Computed values

* Ga2AlP3 (P3m1), -1% biaxial strain in the (0001) plane: r²SCAN volume 20.3 Å³/atom
* GaP (P63/mmc), at 1.5 GPa: GFN1-xTB (tight binding) volume 27.0 Å³/atom; vs experiment: GaP (F-43m) at ambient pressure: volume 20.24 Å³/atom (diffraction)
* Mn3ZnN (Pm-3m): GGA-PBEsol net magnetic moment 0.76 μB/atom
* AgFeInF6 (P321): r²SCAN net magnetic moment 0.45 μB/atom
* TaRuIrCo (Pmmm), uniaxial strain ε = +3.6% along [010]: GGA-PBE longest distance from Co to its first shell of neighbours 2.761 Å, mean transverse strain -1.058 %
* MgZn6O7 (Cm): RPBE mean electron effective mass 0.19 m_e
* CuPt-ordered InGaSb2 (R3m), at 1.5 GPa: GGA-PBE change in volume -3.322 %
* In2NP (P3m1): PET-OMat-S (machine-learned potential) volume 21.0 Å³/atom
* ordered Sn0.125Si0.375Ge0.5 (P-4m2), uniaxial strain ε = -1.6% along [001]: GFN1-xTB (tight binding) (remark: doubtful: the gap is so narrow that the bands may be inverted) mean electron effective mass 0.30 m_e
* Li4SiGeO6 (Cm): GGA-PBEsol shortest distance from Si to its first shell of neighbours 1.609 Å, longest distance from Si to its first shell of neighbours 1.700 Å
* TaMo2C3 (P-6m2): r²SCAN density of states within about 0.4 eV of the Fermi level 0.378 states/eV per atom
* ordered Ta0.5Nb0.5As (Imm2), +0.5% (001) biaxial strain: r²SCAN energy relative to the unstrained cell 0.842 meV/atom, mean in-plane stress, positive in tension 1.692 GPa
* In2ScGa2AlN6 (Cm): GGA-PBE computed band gap 1.36 eV
* WVO4 (P21/c), spins ferromagnetic: GGA-PBE density of states within about 0.4 eV of the Fermi level 0.551 states/eV per atom, spin polarisation near the Fermi level 28.11 %, largest spin moment on one atom 1.831 μB
* TiTaC2 (P4/mmm), +2% uniaxial strain along [100]: GGA-PBEsol volume 10.6 Å³/atom
* ScGa5Al2O12 (R3): MACE-MPA-0 (machine-learned potential) lowest optical phonon at the zone centre (negative if imaginary) 127.0 cm⁻¹
* gallium telluride (GaTe), freestanding sheet, uniaxial strain εyy = +2%, y in-plane and ⊥ shortest lattice vector: GGA-PBEsol lowest optical phonon at the zone centre (negative if imaginary) 42.63 cm⁻¹
* ordered Zr0.2Ti0.8N (I4/m): GFN1-xTB (tight binding) shear modulus (Hill average) 111.7 GPa, Young's modulus (Hill average) 288.4 GPa, elastic constant C11 387.1 GPa, elastic constant C12 153.7 GPa, elastic constant C13 148.8 GPa, elastic constant C33 394.0 GPa
* Sb2Se (P4/nmm): PBE+D3(BJ) formation energy 0.07 eV/atom
* Ba2LiSbO4 (P4/mmm): GGA-PBEsol volume 18.7 Å³/atom
* GeBiSbS4 (I-4m2): GGA-PBE lowest optical phonon at the zone centre (negative if imaginary) -189.2 cm⁻¹
* LaIr3Ge2 (P6/mmm): GGA-PBE volume 18.2 Å³/atom
* Fe3Co3Ni2 (Pmmm), at a pressure of 2 GPa: MEAM (force field) volume 11.2 Å³/atom
* BeCo2O3 (Imm2), -2% (001) biaxial strain: AM05 largest spin moment on one atom 2.135 μB